Simulation summary

| crystal | symmetry | case | theory | remark | result | measured |
|---|---|---|---|---|---|---|
| Sc2HfAu | P4/mmm | - | GGA-PBEsol | - | formation energy -0.39 eV per atom | - |
| trigonal NaMgAu₂In₂ | P3̄m1 | - | r²SCAN | - | density of states within about 0.2 eV of the Fermi level 0.276 states/eV per atom | - |
| SbRh3 | Pm-3m | +1.2% biaxial strain in the (001) plane | GGA-PBEsol | - | density of states within about 0.2 eV of the Fermi level 0.617 states/eV per atom; mean Fermi velocity 3.150 10⁵ m/s; energy relative to the unstrained cell 4.323 meV/atom; mean in-plane stress, positive in tension 3.937 GPa | - |
| trigonal CsKNa₂Te₂ | P3̄m1 | - | r²SCAN-L | - | volume 36.7 Å³ per atom | - |
| cubic CrFeCoSn | F4̄3m | - | HISS | doubtful; without LO-TO splitting | highest zone-center phonon frequency 220 cm⁻¹ | - |
| In3Ga2AlP6 | C222 | - | mBEEF | doubtful: it includes the strain energy of another functional's geometry | formation energy -0.41 eV per atom | - |
| bcc W | - | under uniaxial strain of +1% in the [111] direction | r²SCAN+rVV10 | - | resistivity times mean free path, ρλ (in the basal plane) 8.635 10⁻¹⁶ Ω m²; resistivity times mean free path, ρλ (along c) 8.719 10⁻¹⁶ Ω m²; energy relative to the unstrained cell 1.340 meV/atom; uniaxial stress, positive in tension 3.071 GPa | - |
| Al2Sn2Se3S | Fmm2 | -3% uniaxial strain along [010] | HSE | - | calculated band gap 0.00 eV | - |
| cubic SrSnO₃ | Pm3̄m | pressure: 10 GPa | rigid-ion Morse (force field) | - | volume 12.7 Å³ per atom | SrSnO3 (Pnma) at ambient pressure: volume = 13.07 Å³/atom (diffraction) |
| tetragonal YNiCdSi₂ | I4̄m2 | - | MACE-MPA-0 (machine-learned potential) | - | volume 17.6 Å³ per atom | - |
| trigonal Na₂LiRhH₆ | P3̄m1 | -1.6% (0001) biaxial strain | r²SCAN | - | energy relative to the unstrained cell 1.241 meV/atom; mean in-plane stress, positive in tension -1.115 GPa | - |
| cubic K₂YO₆I | Fm3̄m | +2% (001) biaxial strain | r²SCAN+rVV10 | - | volume 14.2 Å³ per atom | - |
| Ni5AuSn6 | R-3 | at 8 GPa | PET-OMat-S (machine-learned potential) | - | volume 17.3 Å³ per atom | - |
| rhombohedral Mg₂AuZn₃ | R3̄m | - | MACE-MPA-0 (machine-learned potential) | - | elastic constant C44 35.61 GPa; Poisson's ratio (Hill average) 0.293; longitudinal speed of sound in a polycrystal 4.079 km/s; transverse speed of sound in a polycrystal 2.205 km/s; elastic Debye temperature 284.5 K | - |
| tetragonal Cu₂HgTiS₄ | I4̄2m | - | PET-OMAD-S (machine-learned potential) | - | lowest optical phonon at the zone centre (negative if imaginary) 48.81 cm⁻¹ | - |
| CsBa2O6At | R-3 | - | PET-MAD-S 1.6 (machine-learned potential) | without LO-TO splitting | highest zone-center phonon frequency 618 cm⁻¹ | - |
| Ge3Si5 | R3m | -0.8% uniaxial strain along [0001] | HSE | - | lowest optical phonon at the zone centre (negative if imaginary) 64.44 cm⁻¹ | - |
| tetragonal CaLu₂AlO | P4/mmm | fixed CaY₂AlO cell | HSE | - | calculated band gap 0.00 eV | - |
| orthorhombic Y₂ZrO₅ | Cmcm | - | HSE | - | calculated band gap 3.49 eV | - |
| ScRhAu2 | P4/mmm | +1.5% uniaxial strain along [110] | mBEEF | - | density of states within about 0.2 eV of the Fermi level 0.133 states/eV per atom; energy relative to the unstrained cell 1.196 meV/atom; uniaxial stress, positive in tension 1.658 GPa | - |
| trigonal BaSr₂Mg₆N₆ | P3̄1m | - | PET-OMat-S+D3(BJ) (machine-learned potential) | - | transverse speed of sound in a polycrystal 4.219 km/s; elastic Debye temperature 564.9 K | - |
| InGaSTe | Pm | - | vdW-DF3-opt1 | - | formation energy -0.40 eV per atom | - |
| monoclinic Cd₂MnI₅Cl | Cm | under uniaxial strain of -3% in the [100] direction | r²SCAN+rVV10 | - | net magnetic moment 0.56 μB per atom | - |
| SrVF6 | R-3m | on the lattice of BaVF6 | r²SCAN-L | - | net magnetic moment 0.12 μB per atom | - |
| cubic SrPd₄In | F4̄3m | - | rev-vdW-DF2 | - | formation energy -0.51 eV per atom | - |
| Cu5Ag | P-6m2 | - | PET-OMAD-S (machine-learned potential) | - | elastic constant C44 41.67 GPa; Poisson's ratio (Hill average) 0.353; longitudinal speed of sound in a polycrystal 4.699 km/s; transverse speed of sound in a polycrystal 2.241 km/s; elastic Debye temperature 324.2 K | - |
| monoclinic RbNaO₆ | C2/m | - | LDA | - | density of states within about 0.2 eV of the Fermi level 1.480 states/eV per atom | - |
| cubic MgZr₃N | Pm3̄m | - | SevenNet-0 (machine-learned potential) | - | volume 19.1 Å³ per atom | - |
| triclinic Al₇P₄SbAs₂ | P1 | - | GGA-PBEsol | - | formation energy -0.45 eV per atom | - |
| orthorhombic NaIn₂Br₃ | Immm | - | BLYP | - | volume 37.2 Å³ per atom | - |
| orthorhombic ZrRuPtZn | Pmmm | - | GGA-PBEsol | - | resistivity at 300 K 9.5 μΩ cm | - |
| Cu2CdSiSe4 | Pmn21 | +2% uniaxial strain along [100] | DD-PBE0 | - | calculated band gap 1.26 eV | - |